First-principles data

With PBE+D3(BJ), we obtain for AuF4K (I4/mcm, #140) a volume of 17.9 Å³/atom. Experimentally, it has a volume of 17.01 Å³/atom (diffraction).
Calculations on Cl3CuNa2 (P-3m1, #164) (at p = 3 GPa) with WC yield a volume of 18.4 Å³/atom.
Calculations on Fe2Co5Ni3 (P3m1) with EAM (force field) yield a volume of 11.1 Å³/atom.
With PBE, we obtain for KBa6Sc (P-6m2) a density of states within about 0.2 eV of the Fermi level of 1.996 states/eV per atom.
Calculations on a sheet of SnVS2Se2 with r²SCAN yield a work function of 5.88 eV.
With HSE06@PBE, we obtain for AlAs2Ga (P-4m2, #115) a calculated band gap of 1.89 eV.
Calculations on Ba3SnHf2O9 (P4/mmm) with r²SCAN (remark: without LO-TO splitting) yield a highest zone-center phonon of 733 cm-1.
Calculations on HfPtSi (F-43m, #216) with PBEsol yield a density of 12.13 g/cm³, a mean distance to the nearest neighbour of 2.614 Å, a lattice constant a of 6.036 Å and a mean distance from the Hf site to its 4 nearest neighbours of 2.614 Å.
With SCAN, we obtain for Al2CaO6Ti (P4/mmm, #123) (remark: doubtful: it includes the strain energy of another functional's geometry) a formation energy of -2.98 eV/atom.
With MACE-MPA-0 (machine-learned potential), we obtain for MoN2Zr (P4/mmm, #123) a shear modulus (Hill average) of 91.30 GPa, a Young's modulus (Hill average) of 247.3 GPa, an elastic constant C11 of 395.7 GPa, an elastic constant C12 of 289.7 GPa, an elastic constant C13 of 155.2 GPa and an elastic constant C33 of 552.9 GPa.
Calculations on Hf3O8Sn (P-43m, #215) with BLYP yield a lowest optical phonon at the zone centre (negative if imaginary) of 96.70 cm⁻¹, a mean electronic relative permittivity of 5.127, a long-wavelength refractive index (mean over directions) of 2.264 and a birefringence (extraordinary less ordinary index) of 0.000.
Calculations on AlN with r²SCAN+SOC yield a calculated smallest direct gap of 4.670 eV. Experiment gives it a band gap of 6.2 eV (wurtzite, 298 K).
With GLLB-SC, we obtain for S3SeW2 (P3m1, #156) (+3% [11-20] uniaxial strain, lateral dimensions fixed) a hole mass (harmonic mean over directions) of 0.669 m_e.
With r²SCAN, we obtain for O4SiTi (P2, #3) ((001) in-plane biaxial strain of -1%) (remark: doubtful) a hole mass (harmonic mean over directions) of 2.274 m_e.
Calculations on InAl3O6 (Cm) with PBEsol yield a mean distance from the Al site to its first shell of neighbours of 1.865 Å.
With r²SCAN, we obtain for ScAlO3 (R3m) a lattice constant a of 5.134 Å, a lattice constant c of 6.600 Å, a density of 3.966 g/cm³ and a mean distance to the nearest neighbour of 1.866 Å. In the lab, ScAlO3 (perovskite, Pnma) shows a density of 4.28 g/cm³.
With PBE, we obtain for Nb3O8Ta (Pmmm, #47) ((010) in-plane biaxial strain of +1%) a calculated band gap of 0.00 eV.
Calculations on O6Si2Ti (C2, #5) with rigid-ion Morse (force field) yield a volume of 14.4 Å³/atom.
With GFN1-xTB (tight binding), we obtain for rutile O2Ti (P42/mnm, #136) ((001) in-plane biaxial strain of +1.5%) a volume of 9.5 Å³/atom. As measured, unstrained O2Ti (P42/mnm) has a volume of 10.40 Å³/atom (diffraction).
With PBEsol, we obtain for HfSiO4 (P2) a volume of 15.4 Å³/atom. Measurements on HfSiO4 (I41/amd) find a volume of 10.73 Å³/atom (diffraction).
With PBE, we obtain for KLiTe2 (P63/mmc, #194) (at p = 2 GPa) a lattice constant a of 4.771 Å, a lattice constant c of 13.13 Å, a density of 3.866 g/cm³, a mean distance to the nearest neighbour of 2.983 Å, a shortest distance from Li to its first shell of neighbours of 3.079 Å and a longest distance from Li to its first shell of neighbours of 3.079 Å.
Calculations on Cd3F2Br4 (I4/mmm) (+2.4% biaxial strain in the (001) plane) with PBEsol yield a lattice constant a of 8.111 Å, a lattice constant c of 8.428 Å, a density of 4.162 g/cm³, a mean distance to the nearest neighbour of 2.410 Å, a shortest distance from F to its first shell of neighbours of 2.107 Å and a longest distance from F to its first shell of neighbours of 2.107 Å.
With PBEsol, we obtain for CdP4 (P21/c, #14) (uniaxial strain ∥ [001]: +2.25%) an energy relative to the unstrained cell of 2.966 meV/atom and a uniaxial stress, positive in tension of 2.144 GPa.
Calculations on NaSSeTa (P-6m2, #187) with PBEsol yield a calculated smallest direct gap of 1.031 eV.
With PBEsol, we obtain for LiO6RbTa2 (R32, #155) (remark: doubtful) a hole mass (harmonic mean over directions) of 1.845 m_e.
Calculations on GeMgO2 (P4mm, #99) with vdW-DF-cx yield a lowest optical phonon at the zone centre (negative if imaginary) of 100.5 cm⁻¹.
Calculations on InP (P63/mmc) with PBEsol yield a volume of 20.6 Å³/atom. In the lab, InP (F-43m) shows a volume of 25.27 Å³/atom (diffraction).
With PET-OMat-S (machine-learned potential), we obtain for Ga4AlP2Bi3 (R3m) a formation energy of -0.03 eV/atom.
Calculations on K2PbSnCl6 (P4/mmm) with PBEsol yield a formation energy of -1.42 eV/atom.
Calculations on MoSi6W2 (C222, #21) with PBEsol yield a volume of 13.3 Å³/atom.
Calculations on Cl2P2RuW (P-6m2, #187) with rev-vdW-DF2 yield a calculated band gap of 0.00 eV.
With Stillinger-Weber (force field), we obtain for CdZn3Se4 (P3m1) (on the lattice of CdZn3S4) a bulk modulus of 128 GPa.